[PET-OMAD-S (machine-learned potential)] trigonal ordered Mg₀.₅Zn₀.₅O (P3m1, No. 156), +3% uniaxial deformation along [0001]: V/N = 12.0 A^3/atom
[PET-OMAD-S (machine-learned potential)] D022 NbNi₃: V/N = 11.9 A^3/atom; vs experimental value: volume 12.14 Å³/atom (diffraction)
[DFT-PBEsol] rhombohedral Ca₂N (dicalcium nitride) (R3̄m, No. 166), +1.5% equibiaxial strain in (0001): V/N = 23.8 A^3/atom; vs experimental value: unstrained Ca2N (R-3m): volume 24.02 Å³/atom (298 K, diffraction)
[DFT-r2SCAN] B1 zirconium carbide: V/N = 13.1 A^3/atom; vs experimental value: volume 12.98 Å³/atom (298 K, diffraction)
[MACE-MPA-0 (machine-learned potential)] MoGe (P-6m2): V/N = 15.5 A^3/atom
[DFT-PBEsol] tetragonal Ti₂Ag (I4/mmm, No. 139), +1.5% equibiaxial strain in (001): V/N = 16.7 A^3/atom
[PET-OMAD-S (machine-learned potential)] trigonal Ni₂Ga₃ (P3̄m1, No. 164): V/N = 13.5 A^3/atom; vs experimental value: volume 13.89 Å³/atom (diffraction)
[DFT-PBEsol] rhombohedral ordered Ga₀.₅Sc₀.₅N (R3m, No. 160): V/N = 12.8 A^3/atom
[DFT-PBE] c-boron nitride, -1.5% uniaxial deformation along [110]: V/N = 5.9 A^3/atom; vs experimental value: unstrained BN (F-43m): volume 5.91 Å³/atom (diffraction)
[DFT-PBEsol] fluorite-type lanthanum dihydride, +1% equibiaxial strain in (001): V/N = 14.7 A^3/atom; vs experimental value: unstrained LaH2 (Fm-3m): volume 15.00 Å³/atom (diffraction)
[r2SCAN+D4] rhombohedral Ca₂PI (R3̄m, No. 166): V/N = 29.5 A^3/atom; vs experimental value: volume 29.75 Å³/atom (diffraction)
[DFT-r2SCAN] B1 yttrium antimonide: V/N = 29.9 A^3/atom; vs experimental value: volume 29.28 Å³/atom (diffraction)
[DFT-PBEsol] cubic LaPb₃ (Pm3̄m, No. 221), pressure: 2 GPa: V/N = 28.1 A^3/atom; vs experimental value: LaPb3 (Pm-3m) at ambient pressure: volume 30.16 Å³/atom (diffraction)
[rSCAN] hexagonal TiMoN₂ (P6̄m2, No. 187): V/N = 9.8 A^3/atom
[DFT-r2SCAN] cubic Nb₆InSn (Pm3̄, No. 200): V/N = 18.7 A^3/atom
[DFT-PBEsol] hexagonal close-packed zinc: V/N = 14.2 A^3/atom; vs experimental value: volume 15.21 Å³/atom (diffraction)
[EAM (force field)] trigonal CoCuAl₃ (P3m1, No. 156): V/N = 15.7 A^3/atom
[DFT (LDA)] bcc barium, pressure: 1.5 GPa: V/N = 47.6 A^3/atom; vs experimental value: Ba (Im-3m) at ambient pressure: volume 63.44 Å³/atom (300 K, diffraction)
[PBEsol+SOC] NiAs-type PtSn (P6₃/mmc, No. 194): V/N = 20.0 A^3/atom; vs experimental value: volume 19.91 Å³/atom (diffraction)
[DFT-PBEsol] wurtzite aluminum nitride, -1.2% uniaxial deformation along [11̄00]: V/N = 10.4 A^3/atom; vs experimental value: unstrained AlN (P63mc): volume 10.43 Å³/atom (diffraction)
[WC] TiP-type zirconium monoarsenide (P6₃/mmc, No. 194), +2% equibiaxial strain in (0001): V/N = 20.4 A^3/atom; vs experimental value: unstrained ZrAs (P63/mmc): volume 20.16 Å³/atom (diffraction)
[DFT-PBEsol] cubic Li₂MgIn (Fm3̄m, No. 225): V/N = 18.2 A^3/atom
[GFN1-xTB (tight binding)] B1 lead selenide, pressure: 6 GPa: V/N = 24.6 A^3/atom; vs experimental value: PbSe (Fm-3m) at ambient pressure: volume 28.45 Å³/atom (120 K, diffraction)
[DFT-PBEsol] rock-salt CaTe (Fm-3m): V/N = 31.2 A^3/atom; vs experimental value: volume 31.93 Å³/atom (diffraction)
[PET-OMAD-S (machine-learned potential)] Heusler ScCu₂Ga (Fm3̄m, No. 225): V/N = 14.2 A^3/atom; vs experimental value: volume 14.59 Å³/atom (diffraction)
[DFT-PBE] GaAl2NP2 (P3m1): V/N = 17.3 A^3/atom
[PET-OMat-S (machine-learned potential)] K2NiF4-type cesium tetrachlorocadmate: V/N = 35.5 A^3/atom; vs experimental value: volume 33.36 Å³/atom (diffraction)
[DFT-PBEsol] L12 Ni₃Ge (Pm3̄m, No. 221), +1.6% uniaxial deformation along [111]: V/N = 11.0 A^3/atom
[DFT-PBEsol] zinc-blende gallium antimonide (F4̄3m, No. 216), -3% uniaxial deformation along [001]: V/N = 28.2 A^3/atom
[PET-OMAD-S (machine-learned potential)] monoclinic BaMg₂Bi₂ (C2/m, No. 12): V/N = 33.4 A^3/atom; vs experimental value: BaMg2Bi2 (P-3m1): volume 33.63 Å³/atom (diffraction)
[DFT (LDA)] tetragonal LaAgSb₂ (P4/nmm, No. 129), pressure: 4 GPa: V/N = 23.6 A^3/atom
[PET-OMAD-S (machine-learned potential)] tetragonal ZnIn₂Se₄ (zinc indium selenide) (I4̄, No. 82): V/N = 26.5 A^3/atom; vs experimental value: volume 26.60 Å³/atom (diffraction)